DFT results

Q: What does GGA-PBE give for tetragonal V2NbTaO10 (P4, No. 75) (remark: doubtful)?
A: The me* is 0.93 m_e.

Task: estimate the GGA-PBEsol result for alpha-silicon nitride (P31c, No. 159) (+0.8% uniaxial strain along [0001]).
Answer: me* 0.70 m_e
In experiments on Si3N4 (amorphous), the electron mass is 0.5 m_e (film, approximate value).

Q: What does GGA-PBEsol give for SrTiO3 (P63/mmc)?
A: The me* is 0.62 m_e.
In the lab, SrTiO3 (Pm-3m) shows an electron mass of 1.5 mₑ (a cyclotron mass, at a low temperature, by quantum oscillations, on electron-doped single crystals).

Q: What does optB88-vdW give for monoclinic scandium tantalate (ScTaO4) (P21/c, No. 14) (-2.4% biaxial strain in the (001) plane) (remark: doubtful)?
A: The me* is 1.62 m_e.

Q: What does PW91 give for ScAuF4 (R-3m)?
A: The me* is 0.70 m_e.

Task: estimate the r2SCAN+D3(BJ) result for stishovite (SiO2) (P42/mnm).
Answer: me* 0.45 m_e
Measurements on SiO2 (amorphous) find an electron mass of 0.5 m_e (film, tunnelling effective mass, thermally grown thin oxide, Fowler-Nordheim tunnelling).

Q: What does rSCAN give for monoclinic Al4CdO7 (C2/c, No. 15) (-1.2% uniaxial strain along [100])?
A: The me* is 0.42 m_e.

Task: estimate the GGA-PBEsol result for trigonal ZrHf2O6 (P-3m1, No. 164).
Answer: me* 0.89 m_e

Task: estimate the r²SCAN result for monoclinic AlGaY6N8 (C2/m, No. 12) (remark: doubtful).
Answer: me* 0.30 m_e

Q: What does r²SCAN give for tetragonal Ti2CaPbO6 (P4/mmm, No. 123) (remark: doubtful)?
A: The me* is 0.67 m_e.

Q: What does PW91 give for rhombohedral zinc metastannate (ZnSnO3) (R3c, No. 161) (-3.6% biaxial strain in the (0001) plane, other dimensions held)?
A: The me* is 0.22 m_e.

Task: estimate the r²SCAN result for monoclinic SnHfS4 (C2/c, No. 15) (remark: doubtful).
Answer: me* 1.29 m_e

Task: estimate the rev-vdW-DF2 result for monoclinic Ni2Cl3Br (C2/m, No. 12) (+3% biaxial strain in the (001) plane) (remark: doubtful).
Answer: me* 1.24 m_e

Task: estimate the GGA-PBEsol result for MgCdHF3 (Cmcm) (+1% biaxial strain in the (001) plane).
Answer: me* 1.03 m_e

Task: estimate the GGA-PBEsol result for orthorhombic zirconium disulfide (ZrS2) (Pca21, No. 29) (+1.5% uniaxial strain along [100], other dimensions held).
Answer: me* 0.77 m_e

Task: estimate the LDA+U result for Pb3ZrTi2O9 (Cmmm) (remark: doubtful).
Answer: me* 0.74 m_e

Q: What does GGA-PBE give for tetragonal AlScLa2O6 (P4/mmm, No. 123) (at 2 GPa)?
A: The me* is 0.63 m_e.

Q: What does PW91 give for rhombohedral Pt3AlAgO8 (R3m, No. 160)?
A: The me* is 1.11 m_e.

Q: What does GGA-PBE give for Sc5InN6 (C2/m)?
A: The me* is 0.42 m_e.

Task: estimate the GGA-PBE result for gamma-lithium arsenate (+1.5% biaxial strain in the (001) plane, other dimensions held) (remark: doubtful: the differences between the cells may be largely numerical noise or rounding).
Answer: me* 0.62 m_e

Q: What does LDA give for ScAgI4 (P2/m) (remark: doubtful)?
A: The me* is 0.94 m_e.

Q: What does PBE+U give for SnGeO4 (F-43m)?
A: The me* is 0.27 m_e.

Q: What does GGA-PBE give for rhombohedral InSc3N4 (R-3m, No. 166) (+0.8% biaxial strain in the (0001) plane)?
A: The me* is 0.44 m_e.

Task: estimate the rSCAN result for tetragonal TiAl2SrO6 (P4/mmm, No. 123).
Answer: me* 0.98 m_e

Q: What does GFN1-xTB (tight binding) give for monoclinic GeSi5N8 (Pm, No. 6) (-1.5% biaxial strain in the (100) plane)?
A: The me* is 0.90 m_e.

Task: estimate the GGA-PBEsol result for orthorhombic magnesium tungstate (MgWO4) (Cmcm, No. 63) (remark: doubtful).
Answer: me* 4.50 m_e

Task: estimate the PBE+D3(BJ) result for orthorhombic silicon disulfide.
Answer: me* 0.91 m_e

Q: What does vdW-DF-cx give for tetragonal Cd5S4Te (I-4m2, No. 119)?
A: The me* is 0.10 m_e.

Task: estimate the GGA-PBE result for orthorhombic CsK5S6 (Amm2, No. 38).
Answer: me* 0.54 m_e

Q: What does GGA-PBEsol give for Ba2OCl2 (Cmmm)?
A: The me* is 0.59 m_e.

Q: What does r²SCAN give for a sheet of Ga4Se3S?
A: The me* is 0.25 m_e.

Q: What does LDA give for trigonal AlGaScN3 (P3m1, No. 156)?
A: The me* is 0.46 m_e.